[r2SCAN] Ag7AsS6 [P213]: linear pressure coefficient of E_g = -6.5 meV/GPa, calculated band gap volume deformation potential = 0.31 eV, calculated volume deformation potential of the minimum direct band gap = 0.31 eV, bulk modulus B = 48.7 GPa
[r2SCAN] YCuS₂ [Pnma, No. 62]: linear pressure coefficient of E_g = -13.2 meV/GPa, calculated band gap volume deformation potential = 1.02 eV, calculated volume deformation potential of the minimum direct band gap = 0.17 eV, bulk modulus B = 77.0 GPa
[r2SCAN+rVV10] Ag₂SnTe₂ [C2/c, No. 15]: linear pressure coefficient of E_g = -115 meV/GPa, calculated band gap volume deformation potential = 2.89 eV, calculated volume deformation potential of the minimum direct band gap = 2.76 eV, bulk modulus B = 25.1 GPa
[r2SCAN] Co₂HfSi [Cmcm, No. 63]: linear pressure coefficient of E_g = -12.2 meV/GPa, calculated band gap volume deformation potential = 2.13 eV, calculated volume deformation potential of the minimum direct band gap = 2.20 eV, volume dependence of the magnetic moment, ∂ln m/∂ln V = 1.73, bulk modulus B = 175 GPa
[r2SCAN] defect chalcopyrite manganese gallium selenide: linear pressure coefficient of E_g = 56.9 meV/GPa, calculated band gap volume deformation potential = -2.21 eV, calculated volume deformation potential of the minimum direct band gap = -2.71 eV, volume dependence of the magnetic moment, ∂ln m/∂ln V = 0.06, bulk modulus B = 38.8 GPa [lab value: bulk modulus 44 GPa (low-pressure tetragonal phase, high-pressure X-ray diffraction)]
[r2SCAN+U] SrCaMn(PO₄)₂ [P1̄, No. 2]: linear pressure coefficient of E_g = 19.6 meV/GPa, calculated band gap volume deformation potential = -1.52 eV, calculated volume deformation potential of the minimum direct band gap = -1.52 eV, volume dependence of the magnetic moment, ∂ln m/∂ln V = 0.04, bulk modulus B = 77.4 GPa
[r2SCAN] La4N2S3 [C2/c]: linear pressure coefficient of E_g = -20.2 meV/GPa, calculated band gap volume deformation potential = 1.37 eV, calculated volume deformation potential of the minimum direct band gap = 1.29 eV, bulk modulus B = 67.9 GPa
[r2SCAN] Hg₅O₄Br₂ [Ibam, No. 72]: linear pressure coefficient of E_g = -14.9 meV/GPa, calculated band gap volume deformation potential = 0.77 eV, bulk modulus B = 51.7 GPa
[r2SCAN] AuGeP [C2, No. 5]: linear pressure coefficient of E_g = -2.6 meV/GPa, calculated band gap volume deformation potential = 0.20 eV, bulk modulus B = 77.3 GPa
[r2SCAN+U] Sr₃MnSn₂O₉ [P3̄m1, No. 164]: linear pressure coefficient of E_g = 48.7 meV/GPa, calculated band gap volume deformation potential = -8.33 eV, calculated volume deformation potential of the minimum direct band gap = -8.13 eV, volume dependence of the magnetic moment, ∂ln m/∂ln V = 0.53, bulk modulus B = 171 GPa
[r2SCAN+rVV10] C10H11NO3S [P-1]: linear pressure coefficient of E_g = -97.9 meV/GPa, calculated band gap volume deformation potential = 1.27 eV, calculated volume deformation potential of the minimum direct band gap = 1.08 eV, bulk modulus B = 13.0 GPa
[r2SCAN] Ba₃Cu₂Sc₂O₅S₂ [I4/mmm, No. 139]: linear pressure coefficient of E_g = -6.8 meV/GPa, calculated band gap volume deformation potential = 0.61 eV, calculated volume deformation potential of the minimum direct band gap = 0.60 eV, bulk modulus B = 89.0 GPa
[r2SCAN] Zn4MnSe5 [R3m]: linear pressure coefficient of E_g = 61.3 meV/GPa, calculated band gap volume deformation potential = -3.82 eV, calculated volume deformation potential of the minimum direct band gap = -3.82 eV, volume dependence of the magnetic moment, ∂ln m/∂ln V = 0.16, bulk modulus B = 62.3 GPa
[r2SCAN+rVV10] C₂₀H₂₈Cd₃N₂O₂₀ [P1̄, No. 2]: linear pressure coefficient of E_g = -167 meV/GPa, calculated band gap volume deformation potential = 3.39 eV, calculated volume deformation potential of the minimum direct band gap = 3.05 eV, bulk modulus B = 20.3 GPa
[r2SCAN+U] MgNiP4O12 [C2/c]: linear pressure coefficient of E_g = 18.1 meV/GPa, calculated band gap volume deformation potential = -1.25 eV, volume dependence of the magnetic moment, ∂ln m/∂ln V = -0.02, bulk modulus B = 68.8 GPa
[r2SCAN] Cs₃TiF₇ [P4/mbm, No. 127]: linear pressure coefficient of E_g = -33.0 meV/GPa, calculated band gap volume deformation potential = 0.83 eV, calculated volume deformation potential of the minimum direct band gap = 0.83 eV, bulk modulus B = 25.2 GPa
[r2SCAN] Ba₂BiScO₆ [Fm3̄m, No. 225]: linear pressure coefficient of E_g = 55.7 meV/GPa, calculated band gap volume deformation potential = -7.68 eV, calculated volume deformation potential of the minimum direct band gap = -7.73 eV, bulk modulus B = 138 GPa
[r2SCAN] Be5Te3Se2 [I-4m2]: linear pressure coefficient of E_g = -41.6 meV/GPa, calculated band gap volume deformation potential = 2.76 eV, calculated volume deformation potential of the minimum direct band gap = 2.73 eV, bulk modulus B = 66.3 GPa
[r2SCAN] KGeON [Pca2₁, No. 29]: linear pressure coefficient of E_g = 77.5 meV/GPa, calculated band gap volume deformation potential = -6.31 eV, calculated volume deformation potential of the minimum direct band gap = -6.28 eV, bulk modulus B = 81.5 GPa
[r2SCAN] Sc₃IrO₇ [C222₁, No. 20]: linear pressure coefficient of E_g = 0.1 meV/GPa, calculated band gap volume deformation potential = -0.01 eV, calculated volume deformation potential of the minimum direct band gap = -0.21 eV, volume dependence of the magnetic moment, ∂ln m/∂ln V = 0.01, bulk modulus B = 169 GPa
[r2SCAN+rVV10] Ca₂ZnBi₂ [Cmc2₁, No. 36]: linear pressure coefficient of E_g = -160 meV/GPa, calculated band gap volume deformation potential = 5.19 eV, calculated volume deformation potential of the minimum direct band gap = 0.61 eV, bulk modulus B = 32.5 GPa
[r2SCAN] rocksalt silver bromide [Fm3̄m, No. 225]: linear pressure coefficient of E_g = -0.6 meV/GPa, calculated band gap volume deformation potential = 0.03 eV, calculated volume deformation potential of the minimum direct band gap = -3.61 eV, bulk modulus B = 45.3 GPa [lab value: bulk modulus 40.6 GPa (rock salt, single crystal, from stiffness constants); AgBr (phase not stated): pressure slope of the gap -15.1 meV/GPa (7 K, indirect exciton gap, resonant Raman scattering)]
[r2SCAN] KYP₂O₇ (potassium yttrium pyrophosphate) [Cmcm, No. 63]: linear pressure coefficient of E_g = 86.4 meV/GPa, calculated band gap volume deformation potential = -3.36 eV, calculated volume deformation potential of the minimum direct band gap = -3.36 eV, bulk modulus B = 38.8 GPa
[r2SCAN+U] Sr3CoIrO6 [C2/c]: linear pressure coefficient of E_g = 2.8 meV/GPa, calculated band gap volume deformation potential = -0.33 eV, calculated volume deformation potential of the minimum direct band gap = -0.25 eV, volume dependence of the magnetic moment, ∂ln m/∂ln V = 0.00, bulk modulus B = 118 GPa
[r2SCAN] LaB₃O₆ (lanthanum metaborate) [C2/c, No. 15]: linear pressure coefficient of E_g = 63.6 meV/GPa, calculated band gap volume deformation potential = -7.55 eV, bulk modulus B = 119 GPa
[r2SCAN] Ag₂ZnScF₇ [Imm2, No. 44]: linear pressure coefficient of E_g = -34.5 meV/GPa, calculated band gap volume deformation potential = 2.36 eV, calculated volume deformation potential of the minimum direct band gap = 2.01 eV, bulk modulus B = 68.4 GPa
[r2SCAN+U] MgFeSnO4 [Imma]: linear pressure coefficient of E_g = 16.2 meV/GPa, calculated band gap volume deformation potential = -2.41 eV, calculated volume deformation potential of the minimum direct band gap = -2.32 eV, volume dependence of the magnetic moment, ∂ln m/∂ln V = 0.06, bulk modulus B = 149 GPa
[r2SCAN+rVV10] Cs₂Hg₃S₄ [Ibam, No. 72]: linear pressure coefficient of E_g = 54.1 meV/GPa, calculated band gap volume deformation potential = -1.51 eV, calculated volume deformation potential of the minimum direct band gap = -1.40 eV, bulk modulus B = 27.9 GPa
[r2SCAN+rVV10] MgCd₂Se₂S [Cmc2₁, No. 36]: linear pressure coefficient of E_g = 54.6 meV/GPa, calculated band gap volume deformation potential = -3.04 eV, calculated volume deformation potential of the minimum direct band gap = -3.04 eV, bulk modulus B = 55.7 GPa
[r2SCAN+rVV10] BaTbAgS₃ [C2/m, No. 12] (remark: 4f levels left out): linear pressure coefficient of E_g = -48.4 meV/GPa, calculated band gap volume deformation potential = 3.11 eV, calculated volume deformation potential of the minimum direct band gap = 3.01 eV, bulk modulus B = 64.2 GPa
[r2SCAN+U] CuNiP₂O₇ [C2, No. 5]: linear pressure coefficient of E_g = -12.1 meV/GPa, calculated band gap volume deformation potential = 1.49 eV, calculated volume deformation potential of the minimum direct band gap = 1.57 eV, volume dependence of the magnetic moment, ∂ln m/∂ln V = 0.07, bulk modulus B = 123 GPa
[r2SCAN] Ba₃WO₆ (tribarium tungstate) [P2₁/c, No. 14]: linear pressure coefficient of E_g = 15.6 meV/GPa, calculated band gap volume deformation potential = -1.62 eV, calculated volume deformation potential of the minimum direct band gap = -1.84 eV, bulk modulus B = 104 GPa